First-principles data

CrPS₃Te, Co_Cr in a sheet, 1-in-6 replacement by DFT-PBEsol -> unit cell dimension a 7.419 Å, lattice parameter b 11.70 Å, z_max − z_min of the atomic positions 3.574 Å, average of the 8 shortest interatomic distances from the doping site 2.527 Å, relative change in area per atom -0.709 %
monoclinic yttrium bismuth telluride (Y₆Bi₅Te) [C2/m], (0 1 0) surface, t_film = 19.8 Å by HISS -> electronic density of states near the Fermi level (within about 0.2 eV) 0.255 states/eV per atom
triclinic SbAuF₆ [P1̄], H_F (site 2 of 3), 1-in-24 replacement by DFT-HSE06 -> computed widest band gap in the vicinity of the Fermi level 3.415 eV, computed energy gap between occupied and unoccupied states 3.415 eV
rhombohedral vanadium nickel silicide (VNi₂Si₃) [R3m], Va_Ni⁰ (next to 5 Si and 3 V), 24-atom supercell, elemental reference states by DFT-PBEsol -> defect formation energy 1.7 eV
monoclinic magnesium lanthanum copper silicide (MgLaCu₂Si₂) [C2/m], Ag_Cu, 1-in-8 replacement by DFT-HSE06 -> electronic density of states near the Fermi level (within about 0.4 eV) 0.298 states/eV per atom
orthorhombic YTaN₂O (0 1 0) [Pmc2₁], t_film = 18.4 Å by HISS+SOC -> valence band maximum below the vacuum level 6.2 eV
Pb2HgO2Cl2 [C2/m], sheet, 1 layer by DFT-HSE06 -> valence band maximum below the vacuum level 6.7 eV
6R-TaS2 [R3m], I substituting for S (site 4 of 4), 1 in 16 by r2SCAN+D3(BJ)+SOC -> electronic density of states near the Fermi level (within about 0.4 eV) 0.518 states/eV per atom
Ba3SiO5 [I4/mcm] by B3PW91 -> computed widest band gap in the vicinity of the Fermi level 5.344 eV, computed energy gap between occupied and unoccupied states 5.344 eV
orthorhombic SbTaO₄ [Cmc2₁] by MS0 -> computed band gap 2.9 eV [measured: SbTaO4 (Pna21): band gap 3.7 eV (powder, diffuse reflectance)]
RhPt5Pd4 [P4/mmm], (110) surface, 5.8 Å film by vdW-DF-C09 -> electronic density of states near the Fermi level (within about 0.2 eV) 1.936 states/eV per atom
cubic intermetallic MgScRh₄ [F4̄3m], Cd_Mg, 1-in-4 replacement by DFT-r2SCAN -> electronic density of states near the Fermi level (within about 0.4 eV) 0.831 states/eV per atom